DFT results

* Pd2AuIn (P4/mmm): MACE-MPA-0 (machine-learned potential) (remark: without LO-TO splitting) maximum zone-center phonon frequency (no LO-TO splitting) 164 cm-1
* CaInGeH (P3m1): HSE06 (remark: without LO-TO splitting) maximum zone-center phonon frequency (no LO-TO splitting) 1171 cm-1
* K₂NaOI (P4/mmm): SevenNet-l3i5 (machine-learned potential) (remark: without LO-TO splitting) maximum zone-center phonon frequency (no LO-TO splitting) 299 cm-1
* NiCo4Pd (P2/m): PET-OMat-S (machine-learned potential) (remark: without LO-TO splitting) maximum zone-center phonon frequency (no LO-TO splitting) 287 cm-1
* Ta2AlC MAX phase (P63/mmc): PBEsol (remark: without LO-TO splitting) maximum zone-center phonon frequency (no LO-TO splitting) 682 cm-1
* HfCu₄Au (F-43m): HSE06 (remark: without LO-TO splitting) maximum zone-center phonon frequency (no LO-TO splitting) 326 cm-1
* MgGeN₂ (magnesium germanium nitride) (Cm): r2SCAN (remark: without LO-TO splitting) maximum zone-center phonon frequency (no LO-TO splitting) 809 cm-1
* CrZnAl₂ (I-4m2): HSE06 (remark: doubtful: a missing or small moment may come from starting with too little spin, or none; without LO-TO splitting) maximum zone-center phonon frequency (no LO-TO splitting) 352 cm-1
* CdY2Ag (P4/mmm), +1.2% biaxial strain in the (001) plane: PBEsol (remark: doubtful: differences from other cells or methods may come from unequal k-meshes, smearings or other settings; without LO-TO splitting) maximum zone-center phonon frequency (no LO-TO splitting) 147 cm-1
* SnC (tin monocarbide) (Imm2), in the GeC lattice: PET-MAD-S 1.6 (machine-learned potential) (remark: without LO-TO splitting) maximum zone-center phonon frequency (no LO-TO splitting) 1337 cm-1
* CaIrRuGe2 (I-4m2): PBEsol (remark: without LO-TO splitting) maximum zone-center phonon frequency (no LO-TO splitting) 277 cm-1
* LaCoNiP₂ (I-4m2): HSE06 (remark: without LO-TO splitting) maximum zone-center phonon frequency (no LO-TO splitting) 314 cm-1
* FeCd₂ (Cmcm): PBEsol (remark: without LO-TO splitting) maximum zone-center phonon frequency (no LO-TO splitting) 215 cm-1
* Bi₃SbS₄Br₄ (P1), +2.4% biaxial strain in (100), no Poisson relaxation: r2SCAN+D3(BJ) (remark: without LO-TO splitting) maximum zone-center phonon frequency (no LO-TO splitting) 323 cm-1
* Sr3CaBr8 (I4/mmm), +1.5% uniaxial strain along [001]: r2SCAN (remark: without LO-TO splitting) maximum zone-center phonon frequency (no LO-TO splitting) 153 cm-1
* Sc₃Ag₂Zn₃ (P-62m): PBEsol (remark: without LO-TO splitting) maximum zone-center phonon frequency (no LO-TO splitting) 223 cm-1
* VCoSi (F-43m), +2.4% biaxial strain in (001), no Poisson relaxation: r2SCAN (remark: without LO-TO splitting) maximum zone-center phonon frequency (no LO-TO splitting) 355 cm-1
* paramontroseite vanadium(IV) oxide (Pnma), strained +1.8% in shear between [001] and [100]: PBEsol (remark: without LO-TO splitting) maximum zone-center phonon frequency (no LO-TO splitting) 647 cm-1; vs experimental value: unstrained VO2 (low-temperature phase, P21/c): highest zone-centre phonon 710 cm⁻¹ (infrared-active, E perpendicular to a_m, infrared spectroscopy)
* Hf₄PdHg (P4/mmm): HSE06 (remark: without LO-TO splitting) maximum zone-center phonon frequency (no LO-TO splitting) 164 cm-1
* WIrO₄ (Cmmm): HSE06 (remark: without LO-TO splitting) maximum zone-center phonon frequency (no LO-TO splitting) 805 cm-1
* NbIr (P4/mmm): PBEsol (remark: without LO-TO splitting) maximum zone-center phonon frequency (no LO-TO splitting) 210 cm-1
* EuAgSn₃ (I4mm): PET-OMat-S (machine-learned potential) (remark: without LO-TO splitting) maximum zone-center phonon frequency (no LO-TO splitting) 173 cm-1
* TiMoPd (P4/nmm): PET-OMAD-S (machine-learned potential) (remark: without LO-TO splitting) maximum zone-center phonon frequency (no LO-TO splitting) 280 cm-1
* NOF (nitrosyl fluoride) (P2₁2₁2₁), at a pressure of 4.5 GPa: LDA (remark: doubtful: the cells may differ in a second way, such as a distortion that only some of them made, so their differences needn't come from the stated change; without LO-TO splitting) maximum zone-center phonon frequency (no LO-TO splitting) 2003 cm-1
* L12 CrNi3 (Pm-3m), -2% uniaxial strain along [001]: SevenNet-l3i5 (machine-learned potential) (remark: without LO-TO splitting) maximum zone-center phonon frequency (no LO-TO splitting) 289 cm-1
* Nb₂ZnC (P6₃/mmc), biaxially strained by +1% in the (10-10) plane: PET-OMat-S (machine-learned potential) (remark: without LO-TO splitting) maximum zone-center phonon frequency (no LO-TO splitting) 646 cm-1
* Sb₃Se₂ (R-3m): PBEsol (remark: without LO-TO splitting) maximum zone-center phonon frequency (no LO-TO splitting) 172 cm-1
* SiC (carborundum) (P3m1), +3% [11-20] uniaxial strain: PET-OMAD-S (machine-learned potential) (remark: without LO-TO splitting) maximum zone-center phonon frequency (no LO-TO splitting) 900 cm-1; vs experimental value: unstrained SiC (3-layer polytype, F-43m): highest zone-centre phonon 795 cm⁻¹ (Raman)
* ordered In₀.₂₅Al₀.₂₅Ga₀.₅Te₀.₂₅Se₀.₇₅ (Cm), +1.6% biaxial strain in (100), no Poisson relaxation: HSE06+D3(BJ) (remark: without LO-TO splitting) maximum zone-center phonon frequency (no LO-TO splitting) 383 cm-1
* CaCuIn₂ (Cmcm): PBEsol (remark: without LO-TO splitting) maximum zone-center phonon frequency (no LO-TO splitting) 188 cm-1
* KLiGeCl₆ (F-43m): vdW-DF (remark: without LO-TO splitting) maximum zone-center phonon frequency (no LO-TO splitting) 291 cm-1
* hcp Ru (P63/mmc), +3% uniaxial strain along [0001], other dimensions held: LDA (remark: without LO-TO splitting) maximum zone-center phonon frequency (no LO-TO splitting) 223 cm-1